Calculated properties

DFT-PBE gives monoclinic ordered Sn0.5Ge0.5O2 (001) (P2_1/c) (t_film = 5.0 Å) a theoretical band gap of 0.92 eV.
DFT-PBE predicts that a 2D slab of monoclinic SnPtSe4 (C2/m) (1L) has a theoretical band gap of 0.89 eV.
DFT-r2SCAN gives MnFe3 (Pm-3m) (remark: doubtful) a theoretical band gap of 0.00 eV.
As measured, bulk AlN (zincblende, F-43m) has a band gap of 5.4 eV (indirect). PBE0@PBE gives cubic aluminum nitride (110) (F-43m) (t_film = 12.4 Å) a theoretical band gap of 4.66 eV.
Measurements on bulk Nb2O5 (phase not stated) find a band gap of 3.4 eV (approximate). RPBE predicts that R-niobium(V) oxide (100) (t_film = 19.3 Å) has a theoretical band gap of 1.06 eV.
DFT (LDA) predicts that rhombohedral AgCu3O2 (0001) (R-3m) (t_film = 9.4 Å) has a theoretical band gap of 0.85 eV.
Experimentally, bulk SiO2 (amorphous, fused silica) has a band gap of 8.9 eV. HSE06@PBE gives the (001) surface of alpha-cristobalite SiO2 (P41212) (5.3 Å film) a theoretical band gap of 5.14 eV.
In experiments on bulk PbSe (phase not stated), the band gap is 0.26 eV (300 K, thermal band gap). HSE06@PBE predicts that a 2D slab of orthorhombic lead selenide (Cmcm) (1L) has a theoretical band gap of 1.70 eV.
Experiment gives bulk AgAlO2 (Pna21) a band gap of 2.83 eV. DFT-PBEsol gives β-silver aluminate (010) (t_film = 3.4 Å) a theoretical band gap of 1.64 eV.
DFT-PBE predicts that a slab model of the (0001) surface of germania (approx. thickness 10 Å, Se instead of the outermost O) (remark: doubtful: the gap is so narrow that the bands may be crossed or inverted) has a theoretical band gap of 0.11 eV.
HSE06@PBE gives the (100) surface of LaSi2TaO8 (I-4m2) (3.4 Å film) a theoretical band gap of 3.78 eV.
DFT-PBE predicts that monoclinic Pb6S5Se (P2/m) has a theoretical band gap of 0.45 eV.
DFT-PBEsol predicts that monoclinic Co3Pd2 (001) (C2/m) (t_film = 4.1 Å) has a theoretical band gap of 0.00 eV.
DFT-PBEsol gives monoclinic SnPbSi4Ge6 (010) (Cm) (t_film = 6.1 Å) a theoretical band gap of 0.00 eV.
DFT-HSE06 gives a sheet of 3R-MoS2 (R3m) (2 layers) (remark: doubtful: the step to a band edge, which was taken from another method's bands, may not hold here) a theoretical band gap of 1.80 eV.
DFT-r2SCAN predicts that cubic La3YAl4O12 (Im-3m) has a theoretical band gap of 3.87 eV.
HSE06@PBE predicts that trigonal ordered AlP0.5As0.5 (11-20) (P3m1) (t_film = 7.9 Å) has a theoretical band gap of 2.52 eV.
DFT-PBE predicts that monoclinic Gd2LuScO6 (P2_1/c) has a theoretical band gap of 3.06 eV.
HSE06@PBE predicts that cubic ordered NaBr0.25Cl0.75 (Pm-3m) has a theoretical band gap of 5.95 eV.
DFT-HSE06 gives NbV2As (Ama2) a theoretical band gap of 0.00 eV.
HSE06@PBE predicts that monoclinic CaBe2AsP (C2/m) has a theoretical band gap of 1.33 eV.
PBE0@PBE gives CaCN2 (R-3m) a theoretical band gap of 5.57 eV.
DFT-HSE06 predicts that SnSi3CGe3 (Cm) (remark: doubtful: the step to a band edge, which was taken from another method's bands, may not hold here) has a theoretical band gap of 0.58 eV.
HSE06@PBE predicts that a 2D slab of gallium selenide has a theoretical band gap of 2.66 eV.
DFT-r2SCAN predicts that trigonal SnSi2CGe2 (11-20) (P3m1) (t_film = 3.8 Å) has a theoretical band gap of 0.78 eV.
DFT-HSE06 predicts that monoclinic ordered Mg0.25Cd0.25Zn0.5S (Cm) has a theoretical band gap of 3.15 eV.
PBE+D3 gives In2GaPAs2 (Imm2) a theoretical band gap of 0.21 eV.
HSEsol predicts that hexagonal Cr2SbTe (11-20) (P-6m2) (t_film = 8.0 Å) has a theoretical band gap of 0.00 eV.
PBE+D3(BJ) gives a 2D slab of monoclinic ordered InTe0.5Se0.5 (Cm) (2 monolayers) a theoretical band gap of 0.90 eV.
HSE06@PBE gives tetragonal ordered LiBr0.5Cl0.5 (P4/mmm) a theoretical band gap of 6.90 eV.
DFT-PBE gives monoclinic ordered Ge0.5Si0.5O2 (001) (P2_1/c) (t_film = 7.0 Å) a theoretical band gap of 2.92 eV.
DFT-HSE06 gives orthorhombic ordered Ta0.5Nb0.5P (Imm2) (remark: doubtful: the step to a band edge, which was taken from another method's bands, may not hold here) a theoretical band gap of 0.00 eV.